First-principles data

Q: What does r²SCAN+rVV10 give for InLiSSe (space group P-3m1)?
A: The E_form is -1.01 eV per atom.

Q: What does DFT (r2SCAN) give for Er2Pt9Ga3 (space group Cmcm) (remark: 4f moments left out)?
A: The net magnetic moment μ is 0.00 μB per atom.

Task: estimate the r²SCAN+rVV10 result for CsTbS2 (space group P63/mmc).
Answer: mass per unit volume 5.14 g/cc and energy above the lowest-energy combination of other phases -157 meV/atom

Task: estimate the DFT (r2SCAN) result for the (119) surface of Al3W (space group C2/m).
Answer: surface formation energy 1.66 J m⁻²

Task: estimate the DFT (r2SCAN) result for a neutral O-site vacancy in Ge3MgO9Ti (space group R-3).
Answer: total magnetic moment change ΔM upon vacancy formation 0.00 Bohr magnetons

Task: estimate the DFT (PBEsol) result for CuLa5Sb3 (space group P63/mcm).
Answer: computed bandgap 0.00 eV

Q: What does r²SCAN+rVV10 give for AlAsGe2O16Ti4 (space group Pmma)?
A: The net magnetic moment μ is 0.00 μB per atom.

Q: What does r²SCAN+rVV10 give for Mg2HfSn2Se8 (space group P212121)?
A: The mass per unit volume is 5.45 g/cc, the energy above the lowest-energy combination of other phases is 53 meV/atom and the crystal binding energy relative to isolated atoms is 3.95 eV per atom.

Task: estimate the DFT (r2SCAN) result for Ge10Os4Y5 (space group P4/mbm).
Answer: net magnetic moment μ 0.00 μB per atom

Task: estimate the DFT (r2SCAN) result for CuKO12U2V2 (space group Pc).
Answer: mass per unit volume 4.96 g/cc, energy above the lowest-energy combination of other phases 20 meV/atom and crystal binding energy relative to isolated atoms 5.99 eV per atom

Task: estimate the DFT (r2SCAN) result for the (10-10) surface of NNbOSr (space group P63mc).
Answer: surface formation energy 1.19 J m⁻²

Task: estimate the r²SCAN+U result for La2WO6 (space group P212121).
Answer: modulus of elasticity in shear 47 GPa and elastic modulus 126 GPa

Task: estimate the DFT (r2SCAN) result for Ga2Ni6RhZn3 (space group P1).
Answer: modulus of elasticity in shear 71 GPa and elastic modulus 189 GPa

Task: estimate the r²SCAN+U result for Fe4KO12Si3 (space group P-1).
Answer: V/N 12.6 Å3/atom

Task: estimate the DFT (PBEsol) result for Au17C18PZr36 (space group P-6m2).
Answer: net magnetic moment μ 0.00 μB per atom

Q: What does hybrid DFT (HSE06) give for Ba3In2O6 (space group R-3c)?
A: The computed direct band gap is 4.30 eV, the mass per unit volume is 6.70 g/cc and the energy above the lowest-energy combination of other phases is -18 meV/atom.

Task: estimate the DFT (r2SCAN) result for the (11-20) surface of N3ReV2 (space group P-6m2).
Answer: surface formation energy 1.77 J m⁻²

Q: What does hybrid DFT (HSE06) give for B2 ruthenium monosilicide?
A: The computed bandgap is 0.00 eV.
In the lab, RuSi (P213) shows a band gap of 0.31 eV (activated resistivity).

Q: What does DFT (r2SCAN) give for the (0001) surface of Au2C2Ti3 (space group P63mc) (remark: on the second side of (0001), next to Au)?
A: The activation barrier E_a for H2O(ads) dissociation calculated with the r2SCAN functional is 1.71 eV, the r2SCAN activation energy for H2O dissociation from the gas phase is 1.46 eV and the H2O dissociation TS energy (r2SCAN) is 1.46 eV.

Q: What does r²SCAN+rVV10 give for the (40-1) surface of Au3Te4Tl4 (space group C2/m) (remark: perhaps lowered by a distortion)?
A: The surface formation energy is 0.35 J m⁻².

Task: estimate the hybrid DFT (HSE06) result for O4SbTm (space group P-1) (remark: 4f levels left out).
Answer: computed bandgap 4.29 eV

Q: What does hybrid DFT (HSE06) give for Li3TaO4 (trilithium tantalate) (space group P2/c)?
A: The computed direct band gap is 6.32 eV and the computed fundamental gap including spin–orbit effects is 6.20 eV.
In the lab, Li3TaO4 (alloy, Fm-3m) shows a smallest direct gap of 4.95 eV (diffuse reflectance) and a band gap of 4.65 eV.

Q: What does hybrid DFT (HSE06) give for GeRb12S24Zn17 (space group C2)?
A: The computed fundamental gap including spin–orbit effects is 2.55 eV.

Task: estimate the r²SCAN+rVV10 result for Be2CaSb2 (space group P-3m1).
Answer: V/N 21.9 Å3/atom

Q: What does DFT (r2SCAN) give for the (0001) surface of C8Ge5Zr12 (space group P-62m)?
A: The WF is 4.89 eV.

Task: estimate the DFT (r2SCAN) result for the (102) surface of NbRh2Ti (space group I4/mmm).
Answer: surface formation energy 2.28 J m⁻²

Task: estimate the DFT (r2SCAN) result for AlLiO6Ti2 (space group R3).
Answer: V/N 9.6 Å3/atom

Task: estimate the r²SCAN+rVV10 result for CsGe2PdRb (space group P-1).
Answer: net magnetic moment μ 0.00 μB per atom

Q: What does DFT (r2SCAN) give for InNi4Sm (space group F-43m)?
A: The bulk modulus B is 143 GPa.

Task: estimate the DFT (r2SCAN) result for the (11-2) surface of Lu2O2(CO3) (space group C2/c).
Answer: ionization potential (IP) 6.47 eV

Task: estimate the r²SCAN+U ΔSCF, scaled to measurement result for Gd2O10Rb5Sc3 (space group Cmcm).
Answer: predicted lowest Ce³⁺ 4f → 5d excitation energy 2.13 eV

Task: estimate the DFT (r2SCAN) result for Fe3Ga2 (space group C2/m).
Answer: bulk modulus B 116 GPa